Simulation summary

r2SCAN run on orthorhombic CuRbSe4 (space group P2_12_12_1) finished: bulk modulus = 17 GPa
r2SCAN run on orthorhombic AlTi2Si3 (space group Amm2) finished: bulk modulus = 133 GPa
r²SCAN+rVV10 run on monoclinic carbon tetrafluoride (space group C2/c) finished: bulk modulus = 10 GPa
r2SCAN run on hexagonal Ti3TlN2 (space group P6_3/mmc) finished: bulk modulus = 172 GPa
r2SCAN run on AlNbO4 (space group I41md) finished: bulk modulus = 229 GPa
r2SCAN run on tetragonal iron(III) niobate (space group I4_1md) finished: bulk modulus = 211 GPa
r²SCAN+rVV10 run on cubic ETO finished: bulk modulus = 201 GPa [lab value: bulk modulus = 180.9 GPa (cubic perovskite, powder, 300 K, high-pressure x-ray diffraction)]
r2SCAN run on tetragonal Co4LaBaAs4 (space group P4/mmm) finished: bulk modulus = 87 GPa
r2SCAN run on orthorhombic AlMoHf (space group Cmcm) finished: bulk modulus = 160 GPa
r2SCAN run on Fe3Ni8 (space group Cmmm) finished: bulk modulus = 207 GPa
r2SCAN run on orthorhombic WYO4 (space group Cmmm) finished: bulk modulus = 195 GPa
r²SCAN+rVV10 run on Mg2Ga2Te2S3 (space group P-3m1) finished: bulk modulus = 37 GPa
r²SCAN+rVV10 run on orthorhombic BaSbTe3 (space group P2_12_12_1) finished: bulk modulus = 28 GPa
r²SCAN+rVV10 run on orthorhombic Bi2Y3Te (space group Immm) finished: bulk modulus = 63 GPa
PBEsol run on rhombohedral NbHfC2 (space group R-3m) finished: bulk modulus = 286 GPa
r2SCAN run on hexagonal Pb2Rh3Ba (space group P6/mmm) finished: bulk modulus = 103 GPa
r2SCAN run on fluorite-type PtAl2 (space group Fm-3m) finished: bulk modulus = 143 GPa
r²SCAN+U run on triclinic Mo15TaY16O48 (space group P-1) finished: bulk modulus = 186 GPa
r²SCAN+rVV10 run on monoclinic rubidium molybdate finished: bulk modulus = 30 GPa
r2SCAN run on Magnéli phase Ti9O17 finished: bulk modulus = 206 GPa
r2SCAN run on K2ZnS2 (space group Ibam) finished: bulk modulus = 29 GPa
r2SCAN run on tetragonal Cu6CaGe2 (space group P4/mmm) finished: bulk modulus = 105 GPa
r²SCAN+D4 run on hexagonal niobium diselenide (space group P-6m2) finished: bulk modulus = 41 GPa [lab value: NbSe2 (P63/mmc): bulk modulus = 41 GPa]
r2SCAN run on HfMoTc (space group Imma) finished: bulk modulus = 222 GPa